| Crystal | Symmetry | System | Functional | Remark | Mean atomic volume [Å3/atom] | measured |
|---|---|---|---|---|---|---|
| tetragonal HfGeO4 | P-4m2 | - | MACE-MPA-0 (machine-learned potential) | - | 10.8 | HfGeO4 (I41/a): volume 10.34 Å³/atom (diffraction) |
| monoclinic ordered SnS0.75Se1.25 | Cm | - | PBE+D3(BJ) | - | 24.5 | - |
| monoclinic SnGe6SeTe6 | Cm | [100] axis strained uniaxially by +3% | PBE | - | 28.8 | - |
| rhombohedral AuSbTe2 | R3m | (0001) in-plane biaxial strain of -1% | LDA | - | 26.1 | - |
| monoclinic ZnSnGe2N4 | Cm | - | PET-MAD-S 1.6 (machine-learned potential) | - | 13.4 | - |
| BaMn2Sb2 | I4/mmm | +1.2% uniaxial strain along [110] | PBEsol | not the ground state | 24.8 | - |
| cubic InNi2Ti | Fm-3m | (001) in-plane biaxial strain of +1.5% | MACE-MPA-0 (machine-learned potential) | - | 14.5 | - |
| rhombohedral Mn3MgLi2O8 | R-3m | - | SevenNet-l3i5 (machine-learned potential) | - | 10.4 | - |
| cubic Al7Pt3 | Im-3m | (110) in-plane biaxial strain of -3% | MEAM (force field) | doubtful: the cells may differ in a second way, such as a distortion that only some of them made, so their differences needn't come from the stated change | 17.6 | - |
| beta-Sn | - | - | LDA | - | 26.0 | volume 27.06 Å³/atom (298 K, diffraction) |
| CoGe | F-43m | - | LAK | - | 19.0 | - |
| monoclinic Pd2CoHf3Si3 | P21/m | - | PBE | - | 15.7 | - |